First-principles data

ZrTa4C5 in Immm, (010) surface, 9.0 Å film
functional: DFT (PBE)
work function: 3.45 eV
experiment: Ta0.8Zr0.2C (alloy): work function 4.01 eV (polycrystal, 1800 K, effective work function for A = 120 A/cm2/K2, vacuum hot-pressed, thermionic emission)

fluorite-type CoSi2 in Fm-3m, (111) surface, 12.3 Å film
functional: WC
work function: 4.98 eV
experiment: CoSi2 (Fm-3m): work function 4.77 eV (photoemission in ultrahigh vacuum)

IrCu(11-20) surface in No. 187, 8.0 Å film
functional: DFT-LDA
work function: 4.93 eV

Hf2TiN3(001) surface in No. 71, 18.7 Å film
functional: DFT (PBEsol)
work function: 3.62 eV

HfPtSe2Te2 in No. 6, atomically thin sheet, 1 layer
functional: PBE+D3(BJ)
remark: doubtful
work function: 4.30 eV

C54 TiSi2(001) surface in No. 70, 6.4 Å film
functional: r2SCAN meta-GGA
work function: 3.79 eV
experiment: TiSi2 (Fddd): work function 3.95 eV

TiTa2Nb2N5 in C2/m, (100) surface, 10.4 Å film
functional: DFT (PBEsol)
work function: 3.43 eV

Nb2W3(110) surface in No. 12, 8.5 Å film
functional: DFT (PBEsol)
work function: 4.37 eV

IrCuAl2(10-10) surface in No. 186, 7.2 Å film
functional: revPBE
work function: 3.82 eV

SnPb2SiCGe3(010) surface in No. 38, 8.3 Å film
functional: DFT (PBEsol)
work function: 4.29 eV

RuSn2(101) surface in No. 140, 4.2 Å film
functional: DFT (PBEsol)
work function: 4.51 eV

ZrNi, film, in (001) orientation,, about 8 Å thick
functional: DFT (PBE)
work function: 3.89 eV